DFT results

## AlB4BeMn4 (Immm, #71)
r²SCAN results
mean atomic volume: 9.2 Å³/atom

## Co3Pt (Pmm2)
r²SCAN results
mean atomic volume: 12.1 Å³/atom

## MgO
r2SCAN+rVV10 results
mean atomic volume: 9.2 Å³/atom
expt.: volume = 9.34 Å³/atom (diffraction)

## CTi2Zr (I4/mmm, #139)
r²SCAN results
mean atomic volume: 15.9 Å³/atom

## BeMnSi (P2_1/m, #11)
r²SCAN results
mean atomic volume: 10.7 Å³/atom

## GaHf3N5 (P2_1/m, #11)
r²SCAN results
mean atomic volume: 12.6 Å³/atom

## As3InPd3 (P2_1, #4)
r2SCAN+rVV10 results
mean atomic volume: 18.0 Å³/atom

## Mo2O5Si (I4_1/amd, #141)
HSE06 results
mean atomic volume: 12.3 Å³/atom